Computed values

When PbSnPBi [R3m] (at 4 GPa) is calculated with PBE, the calculated E_gap is 0.00 eV.
We ran PBE on delafossite AgAlO2 [R-3m] (remark: without LO-TO splitting) and found that its maximum zone-center phonon frequency (no LO-TO splitting) is 587 1/cm. Experimentally, it has a highest zone-centre phonon of 711 cm⁻¹ (3-layer polytype, powder, Raman).
We ran PBEsol on TaTi2PdSi4 [Pmmm] (at 10 GPa) and found that its cell volume per atom is 13.6 Å³/atom.
We ran PBEsol on HfTiSn2O8 [P3m1] (+0.5% uniaxial strain parallel to [0001]) (remark: doubtful) and found that its conduction-band effective mass is 5.48 m₀.